DFT results

We ran r2SCAN meta-GGA on Ba2Ni3Pd12Ag2 (space group R-3m) (no spin) and found that its computed bandgap energy is 0.00 eV.

In experiments on BaHfN2 (P4/nmm), the band gap is 2.17 eV (polycrystal, optical absorption edge). We ran GW (G0W0 from r²SCAN) on BaHfN2 (space group P4/nmm) (start: r²SCAN) and found that its computed bandgap energy is 2.57 eV.

When rhombohedral PdAgKBr6 (space group R3) is calculated with an optimally tuned hybrid with spin-orbit coupling, the computed bandgap energy is 1.85 eV.

We ran GGA-PBE on monoclinic AlCsTe2 (space group C2) (spin-paired calculation) and found that its computed bandgap energy is 1.79 eV.